Computed values

crystal  space group  experiment  functional  volume per atom [Å3/atom]
Rh<sub>2</sub>CrTe<sub>4</sub>  C2/m, no. 12  -  GGA-PBE  23.1
ZnCuTb  Pnma, no. 62  -  GGA-PBE  19.0
KBO2  R-3c  volume = 14.37 Å³/atom (diffraction)  r²SCAN  14.2
Rb3YCl6  Fm-3m  -  r2SCAN+rVV10  35.8
TaGdNaKO<sub>5</sub>  P4/nmm, no. 129  -  r²SCAN  14.7
Ni<sub>2</sub>CuO<sub>3</sub>  Cmcm, no. 63  -  r2SCAN+U  9.4
BiFeS2Cl  Pnma  -  r²SCAN  21.7
MgBeH4  I-4  -  HSE  11.3